formula; space group; case; functional; result; experiment
Mg2ZrTi; P4mm; -; PBEsol+DMFT; "largest lasting moment of a d shell in the paramagnet 0.193 μB; largest instantaneous moment of a d shell 1.706 μB; mass enhancement of the quasiparticles 1.137"; -
Fr2Rb6Se3Te; Fmm2; -; MS0; energy of formation -1.1 eV per atom; -
Ga2Mg2Se5; P-3m1; using the Mg2Al2Se5 cell parameters; TASK; calculated band gap 1.8 eV; -
AuGaNiSr; R3m; -; r2SCAN+rVV10; energy of formation -0.4 eV per atom; -
AlO3Pr; R-3c; -; r2SCAN; volume 11 Å³ per atom; volume 10.78 Å³/atom (diffraction)
Cd4Hg2S3SeTe2; Cm; -; HSE06; calculated band gap 0.6 eV; -
AgAuBr2Cl2; P-1; (001) in-plane biaxial strain of -4.5%; rev-vdW-DF2; calculated band gap 0.3 eV; -
Pt2SrY; Amm2; -; r2SCAN; "density 9.775 g/cm³; mean distance to the nearest neighbour 2.914 Å; lattice constant a 4.397 Å; lattice constant b 3.960 Å; lattice constant c 11.06 Å; mean distance from the Sr site to its 7 nearest neighbours 3.091 Å"; -